According to DFT-PBE, Al<sub>4</sub>P<sub>3</sub>As (No. 115) has a mean atomic volume of 21.5 Å³/atom.
According to r2SCAN+rVV10+SOC, SrTiO<sub>3</sub> (STO) (No. 99) has a mean atomic volume of 11.8 Å³/atom. In experiments on SrTiO3 (Pm-3m), the volume is 11.91 Å³/atom (diffraction).
According to LAK, Sn<sub>3</sub>SiC<sub>4</sub> (No. 215) (-1.6% biaxial strain in the (001) plane) has a mean atomic volume of 14.5 Å³/atom.
According to DFT-PBE, TiSnZr<sub>2</sub>O<sub>8</sub> (No. 121) has a mean atomic volume of 11.4 Å³/atom.
At the PET-OMAD-S (machine-learned potential) level, Al<sub>2</sub>GaInN<sub>4</sub> (No. 8) shows a mean atomic volume of 11.9 Å³/atom.
At the GFN1-xTB (tight binding) level, ZrTi7N8 (C2/m) (+0.5% biaxial strain in the (001) plane) shows a mean atomic volume of 9.3 Å³/atom.
According to DFT-PBE, AlB<sub>2</sub>N<sub>3</sub> (No. 36) (at 12 GPa) has a mean atomic volume of 7.0 Å³/atom.
According to SevenNet-0 (machine-learned potential), ZnHgS<sub>2</sub> (No. 156) has a mean atomic volume of 23.5 Å³/atom.
According to DFT-PBE, Ta<sub>2</sub>O<sub>4</sub>Te (No. 12) (at 6 GPa) has a mean atomic volume of 16.5 Å³/atom.
According to PBEsol+D3(BJ), Si<sub>2</sub>N<sub>2</sub>O (disilicon dinitride oxide) (No. 36) (+2% uniaxial strain along [001]) has a mean atomic volume of 11.8 Å³/atom. In experiments on unstrained Si2N2O (Cmc21), the volume is 11.82 Å³/atom (diffraction).
According to DFT (LDA), ZnCdO<sub>2</sub> (No. 115) (+0.75% uniaxial strain along [100]) has a mean atomic volume of 13.4 Å³/atom.
According to DFT-PBEsol, YGaAl2N4 (Cm) has a mean atomic volume of 12.4 Å³/atom.
At the PET-MAD-S 1.6 (machine-learned potential) level, Al<sub>2</sub>InSc<sub>3</sub>N<sub>6</sub> (No. 99) (+0.8% biaxial strain in the (001) plane) shows a mean atomic volume of 10.7 Å³/atom.
At the optB88-vdW level, AgLiCl<sub>2</sub> (No. 166) (-0.8% uniaxial strain along [1-100]) shows a mean atomic volume of 19.6 Å³/atom.
At the DFT-PBEsol level, BaSbCl (No. 9) (+1% uniaxial strain along [010]) shows a mean atomic volume of 36.1 Å³/atom.
According to Stillinger-Weber (force field), ZnCd3S4 (Cm) (+1% uniaxial strain along [001]) has a mean atomic volume of 23.6 Å³/atom.
At the DFT (LDA) level, Co<sub>6</sub>NbTa (No. 123) (+2% uniaxial strain along [100]) shows a mean atomic volume of 11.3 Å³/atom.
According to rev-vdW-DF2, ZnSn<sub>2</sub>O<sub>3</sub> (No. 129) has a mean atomic volume of 17.3 Å³/atom.
According to DFT-PBE, t-hafnia has a mean atomic volume of 11.1 Å³/atom. Measurements on HfO2 (P21/c) find a volume of 11.53 Å³/atom (diffraction).
At the PBE+U level, GaMnHgF<sub>6</sub> (No. 150) shows a mean atomic volume of 14.9 Å³/atom.
At the WC level, PbMgSSe (No. 156) shows a mean atomic volume of 30.1 Å³/atom.
According to CHGNet 0.3.0+D3(BJ) (machine-learned potential), perovskite potassium nickel trifluoride (No. 221) has a mean atomic volume of 13.1 Å³/atom.
At the DFT-PBE level, vacancy-ordered double perovskite cesium platinum iodide shows a mean atomic volume of 45.3 Å³/atom. Experiment gives it a volume of 38.59 Å³/atom (diffraction).
At the GFN1-xTB (tight binding) level, Ge<sub>3</sub>Si<sub>11</sub> (No. 160) (-0.5% uniaxial strain along [0001]) shows a mean atomic volume of 22.3 Å³/atom.
According to DFT-PBE, ZrAl<sub>2</sub>CaO<sub>6</sub> (No. 155) has a mean atomic volume of 10.1 Å³/atom.
According to PET-OMat-S (machine-learned potential), InZnPdCo (No. 216) (at 4 GPa) has a mean atomic volume of 15.0 Å³/atom.
According to GFN1-xTB (tight binding), Co2NiSi6 (Fmmm) has a mean atomic volume of 14.0 Å³/atom.
At the DFT-PBEsol level, CuGaO<sub>2</sub> (copper gallium oxide) (No. 160) (+2.25% uniaxial strain along [11-20]) shows a mean atomic volume of 11.9 Å³/atom. In experiments on unstrained CuGaO2 (R-3m), the volume is 11.32 Å³/atom (diffraction).
At the vdW-DF-cx level, rock salt lanthanum arsenide (No. 225) (+1.5% biaxial strain in the (001) plane) shows a mean atomic volume of 29.8 Å³/atom. Measurements on unstrained LaAs (Fm-3m) find a volume of 29.09 Å³/atom (diffraction).
According to DFT-PBEsol, LiRhNiBi (F-43m) has a mean atomic volume of 14.9 Å³/atom.
At the DFT-PBEsol level, MgHgZnSe3 (P3m1) shows a mean atomic volume of 20.6 Å³/atom.
According to revPBE, SnAu<sub>2</sub>InAg (No. 156) (at 2 GPa) has a mean atomic volume of 22.8 Å³/atom.